MgAl₂TiO₆ [P-3m1] (with the lattice vectors of MgAl₂ZrO₆) was studied in PBEsol, where its calculated band gap equals 0.32 eV.

Within r2SCAN, CrMoN₂ [P-3m1] is found to have an atomic volume of 9.1 Å3/atom.

Within SevenNet-l3i5 (machine-learned potential), Ca6SnSiO2 [P4/mmm] (-1.2% biaxial strain in the (110) plane) is found to have an atomic volume of 21.6 Å3/atom.

Within HSE03, CoZnAl₂ [Cmcm] is found to have a density of states within about 0.2 eV of the Fermi energy of 0.157 states/eV per atom, a spin polarization P close to the Fermi level of 23.56 % and a maximum site-projected spin moment of 1.186 μB.

Within r2SCAN, CsKSn₂As₂ [P3m1] is found to have a second-order elastic constant C13 of 16.12 GPa, a second-order elastic constant C33 of 43.78 GPa, a second-order elastic constant C44 of 17.43 GPa, a ν_VRH of 0.242, a speed of sound (longitudinal, polycrystalline) of 3.329 km s⁻¹ and a polycrystalline transverse sound velocity of 1.942 km s⁻¹.

Within r2SCAN, Zr₆RuRh [I4/mmm] (biaxially strained by -3.6% in the (001) plane, cell otherwise fixed) is found to have a nearest-neighbor distance averaged over all atoms of 2.846 Å, a d_min(Zr–first shell) of 2.779 Å and a longest Zr bond length in the first coordination shell of 3.731 Å.

Within r2SCAN, Rh2MnSe6 [C2/m] is found to have a net magnetic moment μ of 0.27 μB/atom.

FeMn [R-3m] was studied in revTPSS (remark: not the ground state; doubtful), where its density of states within about 0.2 eV of the Fermi energy equals 1.654 states/eV per atom and its ⟨vF⟩ equals 3.073 10⁵ m/s.

UGe₃ [Pm-3m] was studied in CHGNet 0.3.0 (machine-learned potential), where its speed of sound (longitudinal, polycrystalline) equals 3.302 km s⁻¹, its polycrystalline transverse sound velocity equals 1.525 km s⁻¹ and its Debye temperature from elastic constants equals 192.5 K.

Experiment gives unstrained CrSi2 (hexagonal C40, P6222) a band gap of 0.4 eV (quoted from earlier experiments). C40 CrSi2 [P6222] (-0.5% uniaxial strain along [0001]) was studied in vdW-DF-C09, where its calculated band gap equals 0.35 eV.

Within PBEsol, RhCo [Pm-3m] is found to have a density of states within about 0.2 eV of the Fermi energy of 1.617 states/eV per atom, a ⟨vF⟩ of 2.879 10⁵ m/s, a spin polarization P close to the Fermi level of -56.94 %, a maximum site-projected spin moment of 2.027 μB and an energy difference ΔE with respect to the C2/m phase of 137.2 meV atom⁻¹.

Within r2SCAN, Ag₃CuAl₄ [Pmmm] is found to have a 589 nm reflectivity of 80.06 %, a 589 nm refractive index of 1.334, an extinction coefficient κ (λ = 589 nm) of 4.617 and an extinction coefficient κ (λ = 193 nm) of 1.670.

Ag₃SeH [Pm-3m] was studied in PET-MAD-S 1.6 (machine-learned potential) (remark: without LO-TO splitting), where its ω_max(Γ) equals 500 cm⁻¹.

Within HSE06+BSE, Ge₂H₄O₂SSe [Pc] (under 2 GPa pressure) is found to have a refractive index at 589 nm including excitonic effects of 2.360.

InGeTe3 [R-3] (-3% biaxial strain in the (0001) plane) was studied in r2SCAN+D3(BJ), where its calculated lowest direct bandgap equals 0.598 eV.

Within HSE06, InAl3P3As [P3m1] (on the lattice of GaAl3P3As) is found to have a calculated lowest direct bandgap of 2.568 eV, a Voigt–Reuss–Hill shear modulus of 43.05 GPa, an aggregate Young's modulus Y (VRH) of 113.4 GPa, a second-order elastic constant C11 of 165.5 GPa, a second-order elastic constant C12 of 77.95 GPa and a second-order elastic constant C13 of 61.47 GPa.

InAl₂BN₄ [Cm] was studied in MACE-MPA-0 (machine-learned potential), where its atomic volume equals 10.7 Å3/atom.

Within MACE-MPA-0+D3(BJ) (machine-learned potential), Ga2SnSi3O11 [P1] is found to have an atomic volume of 13.9 Å3/atom.

Fe₅GaSi₂ [I4/mmm] (with the lattice vectors of Fe₅GaGe₂) was studied in PBEsol, where its calculated band gap equals 0.00 eV.

TiCrN [P4/nmm] was studied in PBEsol+DMFT, where its largest screened d-shell local moment in the paramagnetic phase equals 0.238 μB, its largest instantaneous d-electron local moment equals 1.952 μB and its m*/m_band equals 1.290.

Within PET-OMat-S (machine-learned potential), Ni₃Cd [I4/mmm] is found to have an atomic volume of 12.9 Å3/atom.

Within HSE06, WPd3Cu2 [P4/mmm] is found to have a density of states within about 0.2 eV of the Fermi energy of 0.410 states/eV per atom.

Y₃MnAl₃SiGe [P-6] (ferromagnetically ordered) was studied in PBEsol, where its heat of formation equals -0.66 eV/atom.

Within PBEsol, KLaHf2O6 [Amm2] is found to have a reciprocal of the direction-averaged inverse hole effective mass of 1.333 m₀.